Calculations on Ta3W2 (R-3m, rhombohedral) with PET-OMat-S (machine-learned potential) yield a mean atomic volume of 17.3 A^3/atom.

Calculations on Ga5N3As2 (R3m, rhombohedral) (7.5 GPa) with GGA-PBEsol yield a mean atomic volume of 14.5 A^3/atom.

In the lab, unstrained SiC (8-layer polytype, P63mc) shows a volume of 10.34 Å³/atom (diffraction). With r2SCAN meta-GGA, we obtain for 8H-SiC (-0.5% equibiaxial strain in (0001)) a mean atomic volume of 10.2 A^3/atom.

With GGA-PBEsol, we obtain for Hf3N2 (R3m, rhombohedral) a mean atomic volume of 13.6 A^3/atom.